DFT results

DFT-PBEsol gives AgPb₂ClBr₄ in C2/m a mean atomic volume of 27.0 Å^3/atom.

DFT-r2SCAN predicts that CuIr3In8 in Pm-3m has a mean atomic volume of 21.2 Å^3/atom.

DFT-r2SCAN predicts that Ti₄NbW₃Cu₄ in I4mm has a mean atomic volume of 14.8 Å^3/atom.

rev-vdW-DF2 gives ordered Hf₀.₆Zr₀.₄S₁.₂Se₀.₈ in Cm a mean atomic volume of 23.4 Å^3/atom.

DFT-r2SCAN predicts that ordered CaZnSi₀.₅Ge₀.₅ in P6̄m2 has a mean atomic volume of 21.3 Å^3/atom.

SevenNet-l3i5 (machine-learned potential) predicts that Zr8Ir5RhCo2 in Cm has a mean atomic volume of 18.1 Å^3/atom.

DFT-r2SCAN gives Sr₃In₂Sn₂ in Immm a mean atomic volume of 34.2 Å^3/atom.

DFT-PBEsol predicts that FrCsH₂O₂ in Cm has a mean atomic volume of 18.1 Å^3/atom.

DFT-PBEsol predicts that Au₃Cu₈ in C2/m has a mean atomic volume of 13.0 Å^3/atom.

BEEF-vdW gives Cu₃AlTe₄ in I4̄2m a mean atomic volume of 27.6 Å^3/atom.

MACE-MPA-0 (machine-learned potential) predicts that IrInO₄ in I4₁md has a mean atomic volume of 12.2 Å^3/atom.

EAM (force field) predicts that Ni₂Cu₇ in P3̄1m has a mean atomic volume of 11.7 Å^3/atom.

PET-MAD-S 1.6+D3(BJ) (machine-learned potential) predicts that YBr3 in R-3 has a mean atomic volume of 34.6 Å^3/atom.

SevenNet-l3i5 (machine-learned potential) gives HfTi2O in Cmmm a mean atomic volume of 14.7 Å^3/atom.

r²SCAN+D3(BJ) gives ZrSe3 in P21/m a mean atomic volume of 23.9 Å^3/atom. When it is measured, the volume is 23.74 Å³/atom (diffraction).

DFT-r2SCAN gives Hf₂Bi in I4/mmm a mean atomic volume of 23.5 Å^3/atom.